Simulation summary

| Compound | Space group | System | Theory | Remark | Result | experimental value |
|---|---|---|---|---|---|---|
| BaPdGa | P-6m2 | - | WC | - | mean density of states in a window of roughly ±0.2 eV centred on EF 0.788 states/eV per atom; average electron speed at the Fermi level 4.412 10⁵ m/s | - |
| TiNb₅ | Cmmm | pressurized to 2.5 GPa | r2SCAN+SOC | - | mean density of states in a window of roughly ±0.2 eV centred on EF 1.447 states/eV per atom | - |
| ordered In₀.₅Al₀.₅Cl₃ | C2 | +1% (001) biaxial strain | PET-MAD-S 1.6+D3(BJ) (machine-learned potential) | without LO-TO splitting | highest-frequency Γ mode without LO–TO splitting 369 cm⁻¹ | - |
| Sn₆PbSi₃ | R3m | - | GFN1-xTB (tight binding) | - | min. optical phonon freq. at Γ (imag. as negative) 19.58 cm⁻¹ | - |
| NaIn₃P₂Te₂ | P-4m2 | - | HSE06 hybrid DFT | - | density ρ 4.533 g/cm^3; mean nearest-neighbor separation 2.689 Å; a 4.309 Å; lattice parameter c 13.51 Å; Te-site bond length averaged over the 4 nearest neighbours 2.912 Å | - |
| L11 silver antimony telluride | - | - | PET-OMAD-S (machine-learned potential) | - | polycrystalline shear modulus in the Voigt-Reuss-Hill approximation 21.63 GPa; Young's modulus (Voigt–Reuss–Hill average) 57.20 GPa; elastic stiffness coefficient c11 84.70 GPa; elastic stiffness coefficient c12 37.28 GPa; elastic stiffness coefficient c13 43.45 GPa; elastic stiffness coefficient c33 67.23 GPa | - |
| LuScB₂O₆ | R-3 | uniaxial [0001] strain of -0.5% | r2SCAN meta-GGA | - | volume 10.6 Å³ per atom | - |
| ZrPtGe | F-43m | -3% (001) biaxial strain | r2SCAN-L | - | computed direct band gap 1.732 eV | - |
| paramontroseite VO2 | Pnma | -1.2% biaxial strain in the (010) plane | DFT (PBEsol) | without LO-TO splitting | highest-frequency Γ mode without LO–TO splitting 658 cm⁻¹ | unstrained VO2 (low-temperature phase, P21/c): highest zone-centre phonon 710 cm⁻¹ (infrared-active, E perpendicular to a_m, infrared spectroscopy) |
| CaMg2PAs | P3m1 | - | PET-OMat-S (machine-learned potential) | - | incompressibility 52 GPa | - |
| CuAlI₄ | I-4 | - | PET-OMAD-S+D3(BJ) (machine-learned potential) | - | incompressibility 18 GPa | - |
| ordered Sn₀.₅Ge₀.₅ | F-43m | - | HSE06 hybrid DFT | - | mean density of states in a window of roughly ±0.4 eV centred on EF 0.039 states/eV per atom; alloy formation energy referenced to the Fd-3m phases of germanium and tin 33.40 meV atom⁻¹ | - |
| Zn₂Hg₄TeSe₅ | Cm | - | r2SCAN meta-GGA | - | average distance d_avg from Zn to the 4 nearest atoms 2.504 Å | - |
| lanthanum niobate (LaNbO₄) | I4₁/a | biaxially strained by +1.6% in the (001) plane, cell otherwise fixed | r2SCAN meta-GGA | - | computed E_gap 4.63 eV | unstrained LaNbO4 (monoclinic fergusonite, C2/c): band gap 4.35 eV (powder, UV-vis diffuse reflectance) |
| ordered NbGe₀.₇₅Sn₀.₂₅ | Pm | - | HSE06 hybrid DFT | without LO-TO splitting | highest-frequency Γ mode without LO–TO splitting 292 cm⁻¹ | - |
| SrTe | P63/mmc | - | vdW-DF-cx | - | volume 37.1 Å³ per atom | - |
| AgSiSb | R3m | - | PET-OMat-S (machine-learned potential) | - | incompressibility 42 GPa | - |
| TlInMo2O8 | P-3m1 | - | r2SCAN meta-GGA | - | hole conductivity effective mass (directional harmonic mean) 1.984 mₑ | - |
| antimony selenobromide (SbSeBr) | P3m1 | - | r2SCAN+D3(BJ) | - | min. optical phonon freq. at Γ (imag. as negative) 72.97 cm⁻¹; Tr(κL)/3 at room temperature 1.750 W/mK; κL perpendicular to c at room temperature 2.286 W/mK; Tr(κL)/3 at room temperature with zero isotopic mass variance 1.756 W/mK | - |
| 2H-silicon | - | - | DFT (PBEsol) | - | computed E_gap 0.29 eV | band gap 1.2 eV (4-layer polytype, optical transmission) |
| La₃SnP₄ | Pm-3m | - | PET-OMAD-S (machine-learned potential) | doubtful: the cell and its end members may not have kept one structure | energy of mixing ΔE_mix (reference states: SnP and LaP, both in space group Fm-3m) 40.46 meV atom⁻¹ | - |
| SrLaCuIn | F-43m | - | DFT (PBEsol) | without LO-TO splitting | highest-frequency Γ mode without LO–TO splitting 129 cm⁻¹ | - |
| Heusler NbRu₂Ga | - | - | HSE06 hybrid DFT | - | volume 14.4 Å³ per atom | - |
| WNbMo₃ | R3m | - | HSE06 hybrid DFT | - | mean density of states in a window of roughly ±0.2 eV centred on EF 0.388 states/eV per atom | - |
| Fe2Zn3 | P-3m1 | - | PET-OMat-S (machine-learned potential) | - | ΔEf 0.15 eV atom⁻¹ | - |
| RhAs | Pnma | - | DFT-LDA | - | mean density of states in a window of roughly ±0.4 eV centred on EF 0.466 states/eV per atom | - |
| AgHg₂GaS₄ | I-42m | biaxially strained by +2% in the (001) plane, cell otherwise fixed | PET-OMat-S (machine-learned potential) | - | min. optical phonon freq. at Γ (imag. as negative) 28.45 cm⁻¹ | - |
| La₂Ni₂Zn | Immm | - | r2SCAN+rVV10 | - | ΔEf -0.32 eV atom⁻¹ | - |
| LaBiAl₂O₆ | Imm2 | - | SCAN | doubtful: the result may owe much to the strain of another method's geometry | computed direct band gap 3.840 eV | - |
| MoCu | Pmma | - | RPA@r2SCAN | - | ΔEf 0.26 eV atom⁻¹ | - |
| Ta₂Se | P4/nmm | - | r2SCAN-L | - | mean density of states in a window of roughly ±0.2 eV centred on EF 0.633 states/eV per atom | - |
| Sn3HfO8 | C2/m | - | r2SCAN+rVV10 | - | computed E_gap 2.75 eV | - |